{"compound": "SrNi4P2", "space_group": "Cmmm", "system": "(110) surface, 14.9 Å film", "method": "SG4", "remark": "doubtful: it includes the strain energy of another functional's geometry", "E_surf [J m⁻²]": 1.4}
{"compound": "InB5P3As3", "space_group": "Cm, no. 8", "method": "HISS", "average DOS within approximately ±0.4 eV of the Fermi level [states/eV per atom]": 0.073}
{"compound": "Ni3Ga2Al", "space_group": "P-3m1", "method": "DFT (r2SCAN)", "average DOS within approximately ±0.2 eV of the Fermi level [states/eV per atom]": 0.418}
{"compound": "YZn3", "space_group": "Pnma", "method": "DFT (r2SCAN)", "a [Å]": 6.634, "b [Å]": 4.339, "unit cell dimension c [Å]": 10.02, "crystallographic density Dx [g/cm³]": 6.563, "mean nearest-neighbour distance [Å]": 2.654, "shortest interatomic distance [Å]": 2.541, "experiment": "a = 6.69, b = 4.405, c = 10.111 Å (diffraction, on the paper's own axes)"}
{"compound": "NbTi(001) surface", "space_group": "P4/nmm, no. 129", "system": "t_film = 19.3 Å", "method": "DFT-PBEsol", "workfunction [eV]": 3.4}
{"compound": "ordered PbS0.2Te0.8(11-20) surface", "space_group": "R-3m, no. 166", "system": "t_film = 9.0 Å", "method": "hybrid DFT (HSE06)", "valence band maximum below the vacuum level [eV]": 5.0}
{"compound": "Ca5SbP2", "space_group": "Fmmm, no. 69", "system": "S-on-P substitution, 1 in every 8 substituted", "method": "DFT (r2SCAN)", "average DOS within approximately ±0.4 eV of the Fermi level [states/eV per atom]": 0.272}
{"compound": "ordered Hf0.5Zr0.5Ge", "space_group": "R-3m, no. 166", "system": "neutral Hf on the Zr site, 28-atom simulation cell", "method": "DFT (r2SCAN)", "average DOS within approximately ±0.4 eV of the Fermi level [states/eV per atom]": 0.222}
{"compound": "ZrSi2", "space_group": "C2/c", "system": "W substituting for Zr, 1 in 10", "method": "hybrid DFT (HSE06)", "energy of substitution [eV]": 3.0}
{"compound": "MgCd2S2Te", "space_group": "P3m1", "system": "(11-20) surface, 6.4 Å film", "method": "DFT-PBEsol", "E_surf [J m⁻²]": 0.4}
{"compound": "ZnPt5Ti4(110) surface", "space_group": "P4/mmm, no. 123", "system": "t_film = 7.9 Å", "method": "DFT-PBEsol", "E_surf [J m⁻²]": 2.3}
{"compound": "NiMoAlB2", "space_group": "C2/m", "method": "SOGGA", "E_form [eV atom⁻¹]": -0.2}
{"compound": "HfY2CaP4", "space_group": "P2/m, no. 10", "method": "DFT (r2SCAN)", "average DOS within approximately ±0.4 eV of the Fermi level [states/eV per atom]": 0.126}
{"compound": "Pd8Pt", "space_group": "I4/mmm, no. 139", "method": "EAM (force field)", "remark": "without LO-TO splitting", "highest optical phonon frequency at Γ [cm-1]": 190}
{"compound": "CdK2Cs2P2", "space_group": "R-3m, no. 166", "method": "B3PW91", "calculated largest eigenvalue gap in the neighborhood of the Fermi level [eV]": 1.807, "calculated E_gap (HOMO-LUMO) [eV]": 1.807}
{"compound": "BiInMg", "space_group": "Pnma, no. 62", "method": "DFT (r2SCAN)", "E_form [eV atom⁻¹]": -0.1}
{"compound": "ordered Sc0.5In0.5N", "space_group": "Pm, no. 6", "system": "Si-on-In substitution (site 1 of 3), 1 in every 6 substituted", "method": "MS1", "remark": "doubtful: it includes the strain energy of another functional's geometry", "energy of substitution [eV]": 0.3}
{"compound": "PdNbSi", "space_group": "Pnma, no. 62", "system": "Pt-on-Pd substitution, 1 in every 8 substituted", "method": "optB88-vdW", "remark": "doubtful: it includes the strain energy of another functional's geometry", "energy of substitution [eV]": -0.4}
{"compound": "La2Pt4NiGa3", "space_group": "C222", "system": "Pb substituting for Ga (5-fold site), 1 in 9", "method": "r2SCAN+SOC", "remark": "doubtful: it includes the strain energy of another functional's geometry", "energy of substitution [eV]": 1.5}
{"compound": "ordered Sn0.375Ge0.5625Si0.0625", "space_group": "Cm, no. 8", "method": "DFT-PBEsol", "remark": "doubtful: it relaxed to a cell whose proportions differ from the given one's by over 8%", "average DOS within approximately ±0.4 eV of the Fermi level [states/eV per atom]": 0.144}
{"compound": "tantalum disilicide (TaSi2)", "space_group": "P3_112, no. 151", "system": "Mn-on-Ta substitution, 1 in every 9 substituted", "method": "DFT (r2SCAN)", "energy of substitution [eV]": 1.7}
{"compound": "PoBiBr", "space_group": "P3m1, no. 156", "method": "MS2", "electron effective mass [m_e]": 0.13}
{"compound": "Nb3HfO6", "space_group": "R-3, no. 148", "system": "Zr-on-Hf substitution, 1 in every 4 substituted", "method": "hybrid DFT (HSE06)", "calculated largest eigenvalue gap in the neighborhood of the Fermi level [eV]": 2.006, "calculated E_gap (HOMO-LUMO) [eV]": 2.006}
{"compound": "silicon carbide (SiC)", "space_group": "P3m1, no. 156", "system": "B-on-C substitution (site 5 of 5), 1 in every 20 substituted", "method": "PET-OMAD-S+D3(BJ) (machine-learned potential)", "energy of substitution [eV]": 2.0}